According to DFT (r2SCAN), a (11-21) slab of hexagonal HfRh<sub>6</sub>SiP<sub>3</sub> [P-6, No. 174] has a specific surface energy of 1.75 J/m2.

At the r2SCAN+rVV10 level, cubic Tl<sub>3</sub>TaSe<sub>4</sub> (thallium tantalum selenide) [I-43m, No. 217] shows a calculated band-gap energy of 2.44 eV.

At the DFT (r2SCAN) level, Sr2ScMoO6 [P21/c] shows a maximum local magnetic moment of 0.52 Bohr magnetons, a magnetic polarization J of 0.09 T and an energy gain of the FM state over the most stable alternative spin configuration of 6 meV per magnetic atom.

At the DFT (r2SCAN) level, a (121) slab of GdFeO3-type YTiO<sub>3</sub> shows a specific surface energy of 1.36 J/m2.

At the r2SCAN+U+rVV10 level, orthorhombic copper manganese vanadium oxide CuMnVO<sub>4</sub> [Cmcm, No. 63] shows a bulk elastic modulus of 127 GPa.

According to the study of a defect (r2SCAN+rVV10, against HSE06's band edges), interstitial Zn in Hg2CdTe2S [Cmc21] has a mid-gap defect formation energy in the most favourable chemical-potential limit of 1.03 eV and an interstitial E<sub>f</sub> at E<sub>F</sub> = E<sub>g</sub>/2 (elemental chemical potential) of -0.06 eV.

At the hybrid DFT (HSE06) level, CaTm2Se4 [P2/m] shows a formation enthalpy of -2.14 eV per atom.

According to r2SCAN+rVV10, a (105) slab of tetragonal zirconium tin oxide ZrSnO<sub>4</sub> [I4<sub>1</sub>/a, No. 88] has a specific surface energy of 1.68 J/m2.

According to hybrid DFT (HSE06), HgCd2Te2Se [Cm] has a calculated band-gap energy of 0.88 eV.

At the DFT (r2SCAN) level, hexagonal intermetallic EuPd<sub>2</sub>Al<sub>3</sub> [P6/mmm, No. 191] shows a modulus of rigidity (G) of 50 GPa and a tensile modulus of 130 GPa.

At the hybrid DFT (HSE06) level, Tl2PbW2O8 [R-3m] shows a calculated band-gap energy of 4.47 eV.

At the hybrid DFT (HSE06) level, monoclinic KFeC<sub>6</sub>O<sub>6</sub>N<sub>3</sub>·4H<sub>2</sub>O [P2/c, No. 13] shows a calculated minimum direct band gap of 1.29 eV.

At the DFT (r2SCAN) level, rock-salt cobaltous oxide shows a maximum local magnetic moment of 2.51 Bohr magnetons and a magnetic polarization J of 0.00 T. As measured, it has an ordered moment of 3.98 μB (for Co).

According to DFT (r2SCAN), the C interstitial in tetragonal intermetallic TiMoAl<sub>6</sub> [P4/mmm, No. 123] has a binding energy of an extra carbon atom to the host lattice of -1.30 eV, a volume occupied by a single inserted C atom of 7.2 Å^3 and a net cell magnetic moment change ΔM for one added C atom of 0.00 Bohr magnetons.

At the HSE06, as a correction to r2SCAN+rVV10 level, a (101) slab of orthorhombic barium lanthanum copper selenide BaLaCuSe<sub>3</sub> [Pnma, No. 62] (remark: about 0.9 eV less on a face of like energy) shows a HSE06 ionization potential of 5.88 eV and an electron affinity χ of the lowest-energy surface calculated with HSE06 of 3.95 eV.

According to derived from HSE06, and from the study of self-trapping (r2SCAN, with the carrier's self-interaction removed), with any spin-orbit correction, Cs3In2Cl9 [R-3c] has a calculated band gap (including any spin-orbit correction) minus the self-trapped hole level depth of 2.21 eV.

At the DFT (r2SCAN) level, Fe64RhSi63 [Pm-3m] shows a cell volume per atom of 10.2 Å³/atom.

At the r2SCAN+U level, a (110) slab of monoclinic Ca<sub>2</sub>FeSbO<sub>6</sub> [P2<sub>1</sub>/c, No. 14] shows a specific surface energy of 1.47 J/m2.

At the DFT (r2SCAN) level, orthorhombic intermetallic MgAu<sub>2</sub>In<sub>2</sub> [Pmmn, No. 59] shows a cell volume per atom of 21.2 Å³/atom.

According to DFT (r2SCAN), tetragonal rubidium vanadium oxide RbV<sub>4</sub>O<sub>8</sub> [I4/m, No. 87] has a maximum local magnetic moment of 1.00 Bohr magnetons, a magnetic polarization J of 0.40 T, a magnitude of the spin polarisation P at the Fermi energy of 100 % and an energy gain of the FM state over the most stable alternative spin configuration of 19 meV per magnetic atom.

According to r2SCAN+DMFT at 600 K with a fixed double counting, paramagnetic, rhombohedral intermetallic LaMg<sub>2</sub>Ni<sub>9</sub> [R-3m, No. 166] (double counting: fixed, kelvin: 600) has a DMFT bandgap E<sub>g</sub> in the PM phase of 0.0 eV.

According to DFT (r2SCAN), a (20-5) slab of monoclinic potassium copper antimonide KCu<sub>3</sub>Sb<sub>2</sub> [C2/m, No. 12] has a specific surface energy of 0.41 J/m2.

At the DFT (r2SCAN) level, orthorhombic barium hafnium oxide Ba<sub>2</sub>HfO<sub>4</sub> [Pbam, No. 55] shows a cell volume per atom of 16.8 Å³/atom.

According to DFT (r2SCAN), K2NiF4-type distrontium titanate has a crystal density of 5.01 g/cm^3, an energy relative to the most stable decomposition products of -11 meV/atom and a cohesive energy of the solid of 6.15 eV per atom. In the lab, it shows a density of 4.7 g/cm³.